{"compound": "Ti12FeCo3", "space_group": "#12", "system": "-1% biaxial strain in the (001) plane", "method": "PET-OMat-S (machine-learned potential)", "atomic volume [Å3/atom]": 14.8}
{"compound": "SiI3", "space_group": "R-3", "observed": "volume = 40.90 Å³/atom (173 K, diffraction)", "method": "optPBE-vdW", "atomic volume [Å3/atom]": 43.7}
{"compound": "HgGaCl4", "space_group": "#2", "system": "-2.4% uniaxial strain along [100]", "method": "CHGNet 0.3.0+D3(BJ) (machine-learned potential)", "atomic volume [Å3/atom]": 26.9}
{"compound": "In4Te2SeS", "space_group": "#160", "system": "+0.75% biaxial strain in the (0001) plane", "method": "HSE06+D3", "atomic volume [Å3/atom]": 32.4}
{"compound": "Ir2Ni", "space_group": "P-3m1", "system": "+1.5% biaxial strain in the (11-20) plane", "method": "HSE06", "atomic volume [Å3/atom]": 13.3}
{"compound": "ordered W0.6Mo0.4", "space_group": "#69", "system": "-0.75% uniaxial strain along [001]", "method": "EAM (force field)", "atomic volume [Å3/atom]": 15.8}
{"compound": "Al4B3P3As4", "space_group": "#160", "system": "+1.5% uniaxial strain along [0001]", "method": "r2SCAN", "atomic volume [Å3/atom]": 18.1}
{"compound": "Ag2SnBiTe4", "space_group": "P2/m", "method": "PET-MAD-S 1.6 (machine-learned potential)", "atomic volume [Å3/atom]": 29.0}
{"compound": "Tl2PbZn2S4", "space_group": "#12", "method": "SevenNet-l3i5 (machine-learned potential)", "atomic volume [Å3/atom]": 26.0}
{"compound": "Na2Li2MgZnTe4", "space_group": "Cm", "system": "+3.6% uniaxial strain along [010]", "method": "r2SCAN", "atomic volume [Å3/atom]": 27.7}
{"compound": "MnB4", "space_group": "#58", "system": "+2% biaxial strain in the (100) plane", "observed": "unstrained MnB4 (C2/m): volume = 7.33 Å³/atom (diffraction)", "method": "PET-OMat-S (machine-learned potential)", "atomic volume [Å3/atom]": 7.4}
{"compound": "HfAuGeSi", "space_group": "#129", "method": "MACE-MPA-0 (machine-learned potential)", "atomic volume [Å3/atom]": 17.4}